In the lab, CdSe (P63mc) shows a volume of 28.05 Å³/atom (diffraction). Calculations on zincblende cadmium selenide with r2SCAN+D4 yield an average volume per atom of 29 Å3/atom.